Crystal, Symmetry, System, Functional, Remark, Result, observed
GaBaSbF, P4/nmm, -, hybrid DFT (HSE06), doubtful: it includes the strain energy of another functional's geometry, heat of formation -1.83 eV atom⁻¹, -
IrTiHf2O8, Cmm2, -, DFT-PBEsol, doubtful, heat of formation -2.66 eV atom⁻¹, -
AgPtCu10, I4/mmm, -, r²SCAN+SOC, -, heat of formation 0.01 eV atom⁻¹, -
Nb4Ta2As3P3, C2, "Ge substitutional on P (next to 3 Nb and 3 Ta), 1 of 9 replaced", DFT (r2SCAN), -, substitutional energy 1.77 eV, -
HgTlLiTe2 (001), C2/m, 9.1-Å-thick slab, r²SCAN+SOC, -, valence band maximum below the vacuum level 4.77 eV, -
β-cristobalite silicon(IV) oxide, I-42d, -, DFT-PBEsol, -, heat of formation -2.89 eV atom⁻¹, "SiO2 (P3121): formation enthalpy = -910.9 kJ/mol (298 K, Kubaschewski thermochemical tables)"
CoGa2Al6, P-62m, "(10-10) surface, 17.8 Å film", DFT (LDA), -, workfunction 4.45 eV, -
CdPbSrO2Cl2, Cm, "neutral Cd vacancy, 28-atom supercell", DFT (r2SCAN), -, total spin magnetic moment of the cell 2 μ_B; max. atomic spin moment m_s 0.571 μ_B, -